crystal	space group	system	expt.	theory	remark	result
SnBeS2	Cm	freestanding sheet, 1 layer	-	PBE+D3(BJ)	doubtful	electron affinity (EA) 4.28 eV
Pt2GeSi(100) slab	Pmma	9.9 Å film	-	GGA-PBE	-	surface formation energy 0.55 J/m²
NbWS3Se	Cm	freestanding sheet, 2 layers	-	LDA	-	near-Fermi-level density of states (DOS, window half-width ≈ 0.2 eV) 0.509 states/eV per atom
Ta2NbGe6(001) slab	C222	20.5 Å film	-	GGA-PBE	-	near-Fermi-level density of states (DOS, window half-width ≈ 0.2 eV) 0.571 states/eV per atom
Au3Ag(010) slab	C2/m	7.2 Å film	-	EAM (force field)	-	surface formation energy 1.14 J/m²
YAl2Ge2	P-3m1	-	a = 4.205, c = 6.699 Å (diffraction)	GGA-PBEsol	-	a-axis lattice constant 4.249 Å; length of lattice vector c 6.533 Å; density ρ 4.685 g/cc; mean nearest-neighbour (NN) spacing 2.621 Å; smallest interatomic separation 2.535 Å
MgHg3Ge2Se8	C2	-	-	optB88-vdW	-	average volume per atom 27.8 Å3/atom
CuInSSe	R3m	V_S^0, 28-atom cell, from the pure elements	-	vdW-DF	doubtful: it includes the strain energy of another functional's geometry	E_f 1.00 eV
In3Ga2P2As3(11-20) slab	R3m	6.3 Å film	-	MACE-MPA-0+D3(BJ) (machine-learned potential)	-	surface formation energy 0.71 J/m²
CoSe	P6_3/mmc	-	volume = 15.12 Å³/atom (diffraction)	SevenNet-0 (machine-learned potential)	-	average volume per atom 14.5 Å3/atom
Sc3InAlN5	I4mm	-	-	LDA	-	average volume per atom 10.7 Å3/atom
Zr2Te2P	-	freestanding sheet	-	GGA-PBEsol	-	workfunction 5.10 eV